In the lab, unstrained LiTaO3 (R3c) shows a band gap of 4.71 eV (UV absorption edge). According to PBE0@PBE, ferroelectric LiTaO3 (space group R3c) (+1% uniaxial strain along [11-20]) has a calculated band gap of 6.29 eV. At the HSE06@PBE level, InNO<sub>4</sub> (space group No. 154) (-2% [11-20] uniaxial strain) shows a calculated band gap of 3.37 eV.